DFT results

Compound & Space group & System & Theory & Remark & Result & observed \\
\hline
Ga3AlSb4 & Cm & - & PBE & - & enthalpy of formation -0.16 eV/atom & - \\
ThCr2Si2-type BaZn$_2$As$_2$(101) slab & - & 7.8 Å film & PBEsol & - & surface energy σ 0.63 J/m² & - \\
211 MAX phase Zr$_2$AlC & - & point defect B$_{C}$, 12.5% B & r²SCAN & - & lattice parameter along the a axis 3.331 Å; cell length c 14.61 Å; average of the 6 shortest interatomic distances from the doping site 2.343 Å; lattice volume change on a per-atom basis 0.931 % & - \\
Hf$_3$CN$_2$ & P-3m1 & point defect Vac$_{Hf}^{×}$ (next to 3 C and 3 N), under +0.8% of biaxial strain in the (0001) plane ({111} on the underlying cubic axes), 24-atom cell & PBEsol & - & near-Fermi-level density of states (DOS, window half-width ≈ 0.4 eV) 0.165 states/eV per atom & - \\
NiCuAl$_2$ & P4/mmm & point defect Pt$_{Cu}$, 12.5% Pt & PBE & - & lattice parameter along the a axis 2.932 Å; cell length c 5.953 Å; average of the 8 shortest interatomic distances from the doping site 2.611 Å; lattice volume change on a per-atom basis 0.870 % & - \\
Bi$_3$SbS$_3$Te$_3$ & Pm & sheet, 1 layer & HSE06@PBE & doubtful & IP 5.92 eV & - \\
ScGaO$_3$ & C2/m & - & SevenNet-0 (machine-learned potential) & - & Debye temperature (elastic) 529.8 K & - \\
phi-AgIn$_2$(101) slab & - & 8.7 Å film & PBEsol & - & mean NN distance 2.849 Å; slab thickness between the outermost nuclei 7.355 Å; separation of the closest pair of atoms 2.792 Å & - \\
MgBi$_2$O$_6$(100) slab & P4$_2$/mnm & 7.3 Å film & LDA & - & electron affinity 7.33 eV & - \\
YGaO$_3$ & R32 & - & PBEsol & - & enthalpy of formation -2.65 eV/atom & - \\
indium bismuthide(11-20) slab & P6$_3$/mmc & 8.7 Å film & PBE & - & near-Fermi-level density of states (DOS, window half-width ≈ 0.4 eV) 0.713 states/eV per atom & - \\
GaAl2As3 & P3m1 & neutral As vacancy (next to 4 Al), 24-atom cell & r²SCAN & - & average outward displacement of the defect's nearest neighbors -0.183 Å; largest displacement of a host atom 0.418 Å & - \\
TaNbW$_{12}$ & Cmmm & - & r²SCAN & - & enthalpy of formation -0.03 eV/atom & - \\
Ga5AlAs6 & R3 & neutral Al-on-As antisite (site 4 of 4), 24-atom cell & PBE+D3(BJ) & - & computed electronic gap between occupied and empty levels 0.000 eV & - \\
TiGe$_2$O$_6$ & C2 & - & HSE06 & - & computed VBM–CBM gap 5.80 eV & - \\
H4MnO2Cl2 & C2/m & - & revTPSS & not the ground state & maximum site-projected spin moment 4.465 μ_B & - \\
HfTiSi2 & Pmn21 & - & PBEsol & - & near-Fermi-level density of states (DOS, window half-width ≈ 0.2 eV) 0.279 states/eV per atom & - \\
CoCu3 & Cmcm & Au substituting for Cu (next to 2 Co and 10 Cu), 16.7% Au & r²SCAN & - & near-Fermi-level density of states (DOS, window half-width ≈ 0.4 eV) 0.557 states/eV per atom; degree of spin polarisation around E$_F$ -53.63 %; net μ$_{spin}$ per cell 3.804 μ_B; maximum site-projected spin moment 1.953 μ_B & - \\
cubic boron arsenide & - & - & PBEsol & - & lattice parameter along the a axis 4.774 Å; calculated density 5.232 g/cm3; mean NN distance 2.067 Å; separation of the closest pair of atoms 2.067 Å & a = 4.774 Å (zinc blende, single crystal, 100 K, single-crystal XRD), density = 5.22 g/cm³ (zincblende, 300 K) \\
Hf4C3N & Pm-3m & neutral Hf vacancy (next to 4 C and 2 N), 32-atom cell, from the pure elements & SCAN & doubtful: it includes the strain energy of another functional's geometry & E$_f$ 6.79 eV & - \\
Pt2Pd2Se4Te3S & - & sheet & PET-OMAD-S (machine-learned potential) & - & mixing enthalpy ΔH$_{mix}$ with respect to PtPdSe$_2$S$_2$ and PtPdSe$_2$Te$_2$ in the same 2D structure 5.887 meV/atom & - \\
aluminum nitride & - & point defect C$_{N}$, 1 in 18 & PBEsol & doubtful: it includes the strain energy of another functional's geometry & energy of substitution 5.11 eV & - \\
GeSi$_4$ & R3m & point defect Vac$_{Si}^{×}$ (site 1 of 8), 40-atom cell & PBEsol & - & average outward displacement of the defect's nearest neighbors -0.171 Å; largest displacement of a host atom 0.533 Å & - \\
hexagonal zinc selenide(10-10) slab & - & 13.8 Å film & PBEsol+D3(BJ) & - & electron affinity 4.11 eV & ZnSe (F-43m): electron affinity = 4.09 eV (approximate value) \\